HfTa7Fe10Sb8 (R3m, rhombohedral)
functional: r²SCAN
net magnetic moment μ: 0.2 μ_B/atom

Sn5TeS4 (Pnma, orthorhombic)
functional: r²SCAN
average volume per atom: 28 A^3/atom

NaCuS (R3m, rhombohedral), (01-15) surface
functional: r²SCAN+rVV10
remark: may be polar
surface energy: 0.5 J/m^2

Mg6NiPd5 (P-3m1, trigonal)
functional: r²SCAN, for the best-conducting or the mean polarisation
remark: above a zero of ε1 at 6.93 eV that is too damped to count
Epl of the lowest plasmon mode (best-conducting or average polarization): 12.82 eV

Sc2SnSe4 (R-3m)
functional: r²SCAN+rVV10
shear modulus of elasticity: 20 GPa
Young's modulus: 52 GPa

SnGeTe2 (R3m, rhombohedral), temperature: 600, bands: hse06, carriers: electrons, doping: 19
functional: AMSET without the carriers' screening of phonons (r²SCAN's bands fitted to HSE06's, with spin-orbit coupling)
fraction of electron scattering due to polar phonons in the pure crystal at 600 K: 71 %
polar optical phonon scattering rate of electrons in the pure crystal at 600 K: 38.2 per ps
AMSET n-type conductivity at 600 K for n = 10¹⁹ cm⁻³: 136 S/cm
AMSET-predicted Seebeck coefficient α at 600 K for 10¹⁹ cm⁻³ electron doping: -362 μV/K

antimony pentasulfide (P2_1/c, monoclinic)
functional: r²SCAN+rVV10
average volume per atom: 25 A^3/atom

Sc2PdSi3 (Fmmm)
functional: r²SCAN
heat of formation: -0.8 eV atom⁻¹

Al6Sb4Te3 (Imm2)
functional: r²SCAN+rVV10
calculated energy band gap: 0.3 eV

cupric oxide (C2/c, monoclinic)
functional: r²SCAN+U
largest local moment: 0.64 μB
saturation magnetization: 0.00 T
FM stabilisation energy against the most favourable competing order: -63 meV per magnetic atom
experimental value: CuO (monoclinic tenorite, AF1 collinear AFM phase, C2/c): ordered moment = 0.68 μB (for Cu, neutron diffraction)

Ti3AlO (Pm-3m, cubic)
functional: r²SCAN
heat of formation: -1.3 eV atom⁻¹

CdI2-type TiCl2 (P-3m1)
functional: HSE06+D3
highest zone-centre vibrational wavenumber from HSE06, excluding the LO shift: 301 cm^-1
HSE06 IR intensity ratio I_max/ΣI: 83 %
IR intensity of the strongest mode (HSE06): 279 km/mol per formula unit
ΣI_IR/V (all modes, HSE06): 5.20 km/mol per Å³
HSE06 frequency of the most intense IR mode: 287 cm^-1

BaPdP2O7 (C2/m, monoclinic)
functional: the Bethe-Salpeter equation (on r²SCAN's bands)
BSE binding energy of the lowest singlet exciton: 2.810 eV
energy of the first bright exciton relative to the lowest singlet exciton: 2311 meV
energy of the first non-dark singlet exciton relative to the lowest singlet: 2311 meV
exciton singlet–triplet splitting: 935.3 meV

Rb2In2O3 (R32, rhombohedral)
functional: r²SCAN+rVV10
net magnetic moment μ: 0.0 μ_B/atom

Ta4C3P (P6_3/mmc, hexagonal), (10-12) surface
functional: r²SCAN+rVV10
workfunction: 3.9 eV

AgSn2Sb3 (Cc), (111) surface
functional: r²SCAN+rVV10
remark: perhaps lowered by a distortion
surface energy: 0.6 J/m^2